formula & space group & functional & result & experiment \\
\hline
Ba2HfZrO6 & Fm-3m & G₀W₀@r²SCAN & calculated direct–fundamental quasiparticle gap difference (G₀W₀, electron–hole interaction neglected) 0.00 eV & - \\
lithium oxalate & P1 & r2SCAN meta-GGA & ρ 2.14 g/cm³; cohesive energy per atom 5.39 eV per atom & - \\
Ag7Ni2Cl11 & C2/m & r²SCAN+U & ρ 4.87 g/cm³; energy relative to competing phases 49 meV atom⁻¹ & - \\
Sr2CrN3 & P-1 & DFT (PBE) & mean atomic volume 15.8 A^3/atom & volume 15.60 Å³/atom (173 K, diffraction) \\
hexagonal lithium phosphide & - & r²SCAN+rVV10 & magnetization M 0.00 μB per atom & - \\
K4P2O7 & Amm2 & r2SCAN meta-GGA & formation energy per atom -2.39 eV per atom & K4P2O7 (phase not stated): formation enthalpy -3202 kJ/mol \\
Hf5Sn2Te2S10 & C2/m & r²SCAN+rVV10 & ρ 5.96 g/cm³; energy relative to competing phases 62 meV atom⁻¹; cohesive energy per atom 5.43 eV per atom & - \\
Ti2MnRh5B2 & P4/mbm & DFT (PBEsol) & formation energy per atom -0.61 eV per atom & - \\
La2SnS & R-3m & DFT (PBE) & mean atomic volume 30.4 A^3/atom & - \\
NaSnS2 & R-3m & r2SCAN meta-GGA & magnetization M 0.00 μB per atom & - \\
Ba2Mn3As3F & P4/nmm & r²SCAN+rVV10 & mean atomic volume 22.3 A^3/atom & - \\
V3Mo2O13 & C2/m & r²SCAN+U & formation energy per atom -2.02 eV per atom & - \\
YNi9Si4 & I4/mcm & r2SCAN meta-GGA & formation energy per atom -0.58 eV per atom & - \\
Zr2BeC2 & R3m & r2SCAN meta-GGA & calculated Eg 0.00 eV & - \\
CsAgAu2S2 & Cmcm & r²SCAN+rVV10 & mean atomic volume 28.8 A^3/atom & - \\
LiLaTi2O6 & Pmmm & r2SCAN meta-GGA & ρ 4.77 g/cm³; energy relative to competing phases 47 meV atom⁻¹; cohesive energy per atom 6.51 eV per atom & - \\